Computed values

compound; space group; case; functional; remark; result; experimental value
orthorhombic Ag2Br3Cs; Cmcm; -; GGA-PBEsol; -; theoretical smallest direct gap 2.086 eV; -
rhombohedral Br2La2Sn; R-3m; -; PET-OMat-S+D3(BJ) (machine-learned potential); without LO-TO splitting; highest phonon wavenumber at q = 0 (without LO–TO splitting) 157 cm⁻¹; -
trigonal NbS3Se5W3; P3m1; -; HSE06+D3(BJ); -; average DOS within approximately ±0.4 eV of the Fermi level 0.165 states/eV per atom; -
orthorhombic AgCoRu; Pmm2; -; PET-OMat-S (machine-learned potential); -; bulk modulus 154 GPa; -
tetragonal Ge2Ni7V; I4/mmm; at a pressure of 4 GPa; MS2; -; theoretical band gap E_g 0.00 eV; -
trigonal InS2Sc; P-3m1; -; HSE; doubtful; theoretical band gap E_g 0.27 eV; -
Cr2Ir; Cmcm; -; GGA-PBEsol; -; volume per atom 12.3 Å3/atom; -
tetragonal Al2CoIr; P4/mmm; ε_biax = +3% in the (001) plane; DFT-LDA; -; magnetic moment per atom 0.00 μ_B/atom; -
Fe-langasite Fe3NbO14Si2Sr3; -; parallel magnetic moments; OFR2; doubtful: differences from other cells or methods may come from unequal k-meshes, smearings or other settings; maximum site-projected spin moment 3.931 Bohr magnetons; Fe3NbO14Si2Sr3 (P321): ordered moment = 3.87 μB (for Fe, 1.8 K, neutron powder diffraction)
monoclinic Ge4SSe3; Pm; uniaxial strain ∥ [010]: +2%, transverse dimensions constant; mBJ; -; hole effective mass (harmonic mean over directions) 1.329 m₀; -
monoclinic In3NiPt; P2/m; -; PET-OMat-S (machine-learned potential); -; bulk modulus 97 GPa; -
tetragonal AuGaHg2S4; I-42m; -; HSE; -; volume per atom 23.5 Å3/atom; -
hexagonal AgCuMg3Y3Zn; P-6; -; PET-OMat-S (machine-learned potential); -; "elastic tensor component C44 33.42 GPa; Poisson's ratio (Hill) 0.327; polycrystalline longitudinal elastic wave velocity v_l 4.222 km/s; aggregate shear-wave velocity V_S 2.139 km/s; Debye temperature from elastic constants 252.5 K"; -
trigonal CoH6RbZn; P312; -; r²SCAN; -; bulk modulus 41 GPa; -
monoclinic AlCa2NbO6; C2/m; -; r2SCANh; -; theoretical smallest direct gap 4.754 eV; -
orthorhombic F5HHfK2; Amm2; at a pressure of 8 GPa; HSE; -; volume per atom 12.1 Å3/atom; -
Si2PN3; P21; on the lattice of Ge2PN3; GW (G0W0@HSE06); -; "optical absorption threshold at 10 per micron 3.599 eV; reflectivity R(λ = 589 nm) 20.92 %; 589 nm refractive index 2.686; extinction coefficient at 589 nm 0.000; 193 nm refractive index 2.695; extinction coefficient at 193 nm 1.638"; -
monoclinic Se3V2; C2/m; -; r2SCAN+D3(BJ); -; volume per atom 19.4 Å3/atom; -
trigonal Al3AsP2; P3m1; at a pressure of 4 GPa; DFT-LDA; -; theoretical band gap E_g 1.11 eV; -
orthorhombic Ga3InPSb3; Amm2; ε_biax = +3% in the (100) plane; GGA-PBEsol; -; "reflectivity R(λ = 589 nm) 42.46 %; 589 nm refractive index 4.073; extinction coefficient at 589 nm 1.606; 193 nm refractive index 0.741; extinction coefficient at 193 nm 2.179"; -
orthorhombic CdCu4HgSn2Te8; Amm2; at a pressure of 8 GPa; GGA-PBEsol; -; volume per atom 26.3 Å3/atom; -
rhombohedral MoO6TaV2; R3; ε_biax = +1.6% in the (0001) plane; HSE; doubtful; maximum site-projected spin moment 2.259 Bohr magnetons; -
orthorhombic Cu4Sc3Si4; Immm; -; GGA-PBEsol; -; average DOS within approximately ±0.4 eV of the Fermi level 0.264 states/eV per atom; -
monoclinic C6H8N2O2; P21/c; ε_biax = +1.2% in the (001) plane; optB88-vdW; -; hole effective mass (harmonic mean over directions) 3.101 m₀; -